DFT results

Compound & Space group & Case & Method & Theoretical lowest direct bandgap [eV] & measured \\
\hline
SrY$_2$O$_4$ & #63 & - & LDA & 3.045 & SrY2O4 (Pnma): band gap 6.1 eV (vacuum-ultraviolet reflectance) \\
SiP & #164 & -1% biaxial strain in the (0001) plane & revM06 & 4.178 & unstrained SiP (Cmc21): band gap 1.71 eV \\
SrSiAs$_2$ & #122 & - & rSCAN & 1.391 & - \\
Pb$_6$S$_5$Te & #12 & - & evGW@r2SCAN & 0.763 & - \\
monoclinic Ca6SeSTe4 & C2/m & with the lattice vectors of Sr6SeSTe4 & PBE0 & 3.453 & - \\
InAlAsSb & #115 & - & HSE06 & 0.855 & - \\
CsCuCl$_2$ & #129 & - & r2SCAN & 2.151 & - \\
BeZnGeTe$_4$ & #82 & - & r2SCAN0 & 2.247 & - \\
NaK2I3 & P-3m1 & - & DSH & 6.397 & - \\
Ag$_2$HgCl$_3$I & #1 & - & r2SCAN+D3(BJ) & 1.803 & - \\
AlSiP & #156 & - & HISS+SOC & 3.078 & - \\
MgZnO2 & Cmmm & +1.5% biaxial strain in the (001) plane & HSE06 & 3.771 & MgZnO2 (alloy, P63mc): band gap 4.5 eV (film) \\